{"formula": "Sc4SnSe3", "sg": "Cmmm", "xc": "optB88-vdW", "density of states N(E) averaged over approximately EF ± 0.2 eV [states/eV per atom]": 0.495}
{"formula": "La4SiSbSe2", "sg": "Imma", "case": "on the lattice of La4SiSbTe2", "xc": "r2SCAN", "mean nearest-neighbour distance [Å]": 3.213, "⟨d⟩ from the Se site to its 6 NNs [Å]": 3.216}
{"formula": "ordered Ti0.75Zr0.25C", "sg": "Cmmm", "xc": "r2SCAN", "theoretical VBM–CBM gap [eV]": 0.00}
{"formula": "rock salt lanthanum monosulphide", "measured": "a = 5.84 Å (rock-salt), density = 5.61 g/cm³ (cubic, 298 K)", "xc": "PBEsol", "lattice constant a [Å]": 5.804, "volumetric mass density [g/cm^3]": 5.809, "mean nearest-neighbour distance [Å]": 2.902}
{"formula": "HfZrIr2Co2In2", "sg": "P-4m2", "xc": "r2SCAN", "lowest optical-branch frequency at the BZ center (negative for an imaginary mode) [cm⁻¹]": 85.35}
{"formula": "CTe2", "sg": "P42/mnm", "case": "at 2 GPa", "xc": "HSE06+D3", "theoretical VBM–CBM gap [eV]": 0.53}
{"formula": "Ga2TeSe2", "sg": "P1", "case": "+1.2% biaxial strain in the (001) plane", "measured": "unstrained Ga2TeSe2 (I41md): volume = 28.26 Å³/atom (diffraction)", "xc": "r2SCAN", "average volume per atom [Å3/atom]": 28.2}
{"formula": "Mn3Zr5", "sg": "P4/mmm", "xc": "PBEsol", "reflectivity at 589 nm [%]": 60.05, "real refractive index (589 nm)": 4.052, "extinction coefficient κ (λ = 589 nm)": 3.880, "real refractive index (193 nm)": 0.812, "extinction coefficient κ (λ = 193 nm)": 2.654}
{"formula": "Cu5Pd", "sg": "P-62m", "xc": "PET-MAD-S 1.6 (machine-learned potential)", "K0 [GPa]": 133}
{"formula": "Hf6CrSn2", "sg": "P-62m", "case": "+1.2% biaxial strain in the (10-10) plane", "xc": "MACE-MPA-0 (machine-learned potential)", "average volume per atom [Å3/atom]": 21.1}
{"formula": "YZnIn", "sg": "Imm2", "xc": "PET-MAD-S 1.6 (machine-learned potential)", "K0 [GPa]": 64}
{"formula": "Ga4B3P7", "sg": "R3", "xc": "MVS", "theoretical VBM–CBM gap [eV]": 1.66}
{"formula": "TiNb2Ba3O9", "sg": "P-3m1", "xc": "MACE-MPA-0 (machine-learned potential)", "lowest optical-branch frequency at the BZ center (negative for an imaginary mode) [cm⁻¹]": 85.36}
{"formula": "TlHO", "sg": "P-1", "measured": "TlHO (phase not stated): formation enthalpy = -238.9 kJ/mol, or -0.8253 eV/atom (298 K)", "xc": "LDA", "remark": "doubtful: it relaxed to a cell whose proportions differ from the given one's by over 8%", "formation energy per atom [eV/atom]": -0.49}
{"formula": "C14 Laves phase Cr2Ti", "case": "-2.25% biaxial strain in the (10-10) plane", "xc": "r2SCAN", "remark": "doubtful", "strain energy per atom [meV per atom]": 14.99}
{"formula": "Zn5Gd", "sg": "P6/mmm", "xc": "PBEsol+SOC", "net magnetic moment μ [μ_B/atom]": 1.17}
{"formula": "CsBi2NbSe6", "sg": "C2/m", "xc": "PBEsol", "average volume per atom [Å3/atom]": 32.4}
{"formula": "Al2Si2O7", "sg": "Fd-3m", "xc": "PBEsol", "average volume per atom [Å3/atom]": 8.3}
{"formula": "CuAsN2", "sg": "I-42d", "case": "on the lattice of CuPN2", "xc": "r2SCAN+rVV10", "theoretical VBM–CBM gap [eV]": 1.06}
{"formula": "zinc monoselenide", "sg": "P63/mmc", "measured": "ZnSe (F-43m): band gap = 2.67 eV (300 K, direct)", "xc": "HSE06", "remark": "doubtful", "theoretical VBM–CBM gap [eV]": 0.66}
{"formula": "Hf3SSe3Te2", "sg": "Cm", "xc": "r2SCAN+D3(BJ)", "average volume per atom [Å3/atom]": 26.7}
{"formula": "C14H14N4O4", "sg": "P-1", "case": "-1.5% biaxial strain in the (001) plane", "xc": "DD-r2SCANH", "theoretical VBM–CBM gap [eV]": 4.86}
{"formula": "Sn2CdHgTe4", "sg": "P2/m", "xc": "PBEsol", "density of states N(E) averaged over approximately EF ± 0.2 eV [states/eV per atom]": 0.262}
{"formula": "FeRuBa2O6", "sg": "Fm-3m", "case": "+0.75% uniaxial strain along [111]", "xc": "r2SCAN", "highest spin moment of any atom [μB]": 4.036, "strain energy per atom [meV per atom]": 0.484, "axial stress under uniaxial loading (tensile positive) [GPa]": 1.884}